K2HgCl4 (space group C2/m) by HSE06 → volume per atom 30.2 Å^3/atom; vs experiment: K2HgCl4 (Pnma): volume 30.60 Å³/atom (diffraction)
Sc8Te3S (space group I4mm) by r2SCAN → volume per atom 25.0 Å^3/atom
AlB2-type BaGa2 by r2SCAN → volume per atom 28.9 Å^3/atom
InGa3As2P2 (space group Pmm2) by PBEsol → volume per atom 22.6 Å^3/atom
Ca2AlGeAs (space group P21/m) by HSE06 → volume per atom 24.7 Å^3/atom
LiRuO3 (space group R-3c) by r2SCAN → volume per atom 9.6 Å^3/atom
TiTaMoIr (space group F-43m) by PET-MAD-S 1.6 (machine-learned potential) → volume per atom 15.8 Å^3/atom
Sc2Zn2O5 (space group P-3m1) by r2SCAN → volume per atom 11.6 Å^3/atom
In6P2As3Sb (space group P2/m) by PET-MAD-S 1.6 (machine-learned potential) → volume per atom 23.1 Å^3/atom
CsIBr (space group Cm) by CAM-B3LYP → volume per atom 57.7 Å^3/atom
B1 LaN by r2SCAN → volume per atom 18.7 Å^3/atom; vs experiment: volume 18.62 Å³/atom (diffraction)
Ba4Pd8As4Bi3Sb (space group Amm2) by r2SCAN → volume per atom 23.8 Å^3/atom
EuMg2Ge2 (space group Fmmm) by r2SCAN → volume per atom 22.2 Å^3/atom
Ba4LiCu2AgAs4 (space group Cm) by PBEsol → volume per atom 29.8 Å^3/atom
U2MoWN8 (space group I4/mmm) by PBEsol+SOC → volume per atom 10.7 Å^3/atom
HfZr2NbS8 (space group C2/m) by LDA → volume per atom 20.0 Å^3/atom
ordered Ga0.2Al0.8N (space group Immm) by HSE06 → volume per atom 8.4 Å^3/atom
CoPt2Al4 (space group R-3m) by LDA → volume per atom 14.3 Å^3/atom
Cd2MgO3 (space group Cmc21) by r2SCAN → volume per atom 14.7 Å^3/atom
Li3Hg2In3S8 (space group P-4) by PBEsol → volume per atom 23.1 Å^3/atom
FrZnI3 (space group Cmc21) by r2SCAN → volume per atom 45.4 Å^3/atom
Cu2Ga4S6IBr (space group P1) by PBEsol (remark: doubtful: it relaxed to a cell whose proportions differ from the given one's by over 8%) → volume per atom 21.8 Å^3/atom
FrNaH2 (space group P4/nmm) by PET-MAD-S 1.6 (machine-learned potential) → volume per atom 24.0 Å^3/atom
NiGaSi2O6 (space group R3) by PBEsol → volume per atom 9.0 Å^3/atom